Q: What does DFT (r2SCAN) give for V3Cr2W7 [Immm, #71]?
A: The average volume per atom is 14 A^3/atom.

Task: estimate the DFT (r2SCAN) result for CaTe [P6_3/mmc, #194] (+0.5% strain applied along the [1-100] axis).
Answer: average volume per atom 33 A^3/atom
Experimentally, unstrained CaTe (Fm-3m) has a volume of 31.93 Å³/atom (diffraction).

Task: estimate the hybrid DFT (HSE06) result for TaPt3Zn2 [P4/mmm].
Answer: average volume per atom 15 A^3/atom

Q: What does PET-OMat-S (machine-learned potential) give for NaLiAu2Pb2Te4 [P2, #3] (-1% strain applied along the [100] axis)?
A: The average volume per atom is 32 A^3/atom.